Simulation summary

Cd5ZnSTe5 (space group P3m1) was studied in HSE06, where its calculated widest band gap in the vicinity of the Fermi level equals 1.163 eV and its calculated energy separation between the highest filled and lowest empty states equals 1.163 eV.
KSeO4 (space group P-1) was studied in MACE-MPA-0 (machine-learned potential), where its formation energy equals -1.12 eV per atom.
Within LDA, a (100) film of Cr4Ru (about 10 Å thick ({210} on the underlying cubic axes)) is found to have an average DOS within approximately ±0.2 eV of the Fermi level of 1.101 states/eV per atom.
the Ca4AlSn3 (101) surface (space group I4/mcm) (t_film = 10.6 Å) was studied in LDA, where its conduction band minimum below the vacuum level equals 3.31 eV.
Within LDA, the Na2ZnPH (100) surface (space group P2_1/m) (t_film = 6.0 Å) is found to have a valence band maximum below the vacuum level of 2.16 eV.
Sr3CoRh2Ir3Ge6 (space group F222) was studied in PBEsol, where its cell volume per atom equals 18.4 Å³ per atom.
Ti4Nb2Ni9 (space group Cm) was studied in PET-OMat-S (machine-learned potential), where its transverse sound velocity vt of the polycrystalline aggregate equals 2.660 km s⁻¹ and its Debye temperature (elastic) equals 377.8 K.
Ba3Ag7In2 (space group R-3m) was studied in LDA, where its average DOS within approximately ±0.4 eV of the Fermi level equals 0.503 states/eV per atom.
the Ag5Se2S (100) surface (space group Imm2) (t_film = 8.8 Å) was studied in LDA, where its average DOS within approximately ±0.2 eV of the Fermi level equals 0.462 states/eV per atom.
Within r2SCAN, LaCrOSe2 (space group C2/m) is found to have a shortest nearest-neighbor distance of 1.994 Å.
Sb_Mo (site 2 of 2) in beta-magnesium molybdate (1/4 substitution) was studied in DD-r2SCANH, where its calculated widest band gap in the vicinity of the Fermi level equals 3.525 eV, its calculated energy separation between the highest filled and lowest empty states equals 2.080 eV, its net spin magnetic moment per cell equals 1 μB and its highest spin moment of any atom equals 0.470 μB. In the lab, undoped MgMoO4 (C2/m) shows a band gap of 4.97 eV (single crystal, optical absorption edge).
Within HSE06, the (110) surface of TaPd5Al4 (space group P4/mmm) (8.4 Å film) is found to have a calculated bandgap energy of 0.00 eV.
Within r2SCAN+SOC, Nb_Ti in A15 Ti3Pd (1/24 substitution) is found to have an average DOS within approximately ±0.4 eV of the Fermi level of 1.196 states/eV per atom.
Within PBEsol, SrSnS3 (space group R-3) is found to have a Debye temperature (elastic) of 243.5 K.
Within r2SCAN+rVV10, the (010) surface of Na2CN2 (space group C2/m) (19.8 Å film) is found to have a calculated lowest direct bandgap of 3.342 eV.
Within HSE06, the Zr4MnRh3 (110) surface (space group P4/mmm) (t_film = 11.4 Å) is found to have a magnetic moment per atom of 0.32 μB/atom.